Calculated properties

Within MACE-MPA-0 (machine-learned potential), TaWNbP3 in No. 156 is found to have a lowest optical-branch frequency at the BZ center (negative for an imaginary mode) of 87.86 cm⁻¹. Within PBE, B1 MgS (+1.5% isotropic strain within the (001) plane) is found to have an E(ε) − E(0) of 3.675 meV atom⁻¹ and an average in-plane normal stress (+ tensile, − compressive) of 2.134 GPa. MgSnO2 in No. 99 (under 2 GPa pressure) was studied in rev-vdW-DF2, where its cell volume per atom equals 16.3 Å³/atom. Within r²SCAN+rVV10, SbTaC2 in No. 160 is found to have a conduction-band effective mass of 0.48 m₀. LaTaO4 in C2/c (on the lattice of YTaO4) was studied in PBE, where its bulk modulus equals 204 GPa. Within PBE, KBiTe2 in No. 166 (+1.6% isotropic strain within the (0001) plane) (remark: doubtful) is found to have a mh* (harmonic average over directions) of 1.282 m₀. Experiment gives GaPO4 (P3121) a band gap of 7.1 eV. berlinite-type GaPO4 was studied in LDA, where its theoretical min. direct gap equals 4.355 eV. Within PET-MAD-S 1.6 (machine-learned potential), Li2PbPSb in No. 99 (remark: without LO-TO splitting) is found to have a maximum zone-center phonon frequency (no LO-TO splitting) of 404 cm⁻¹.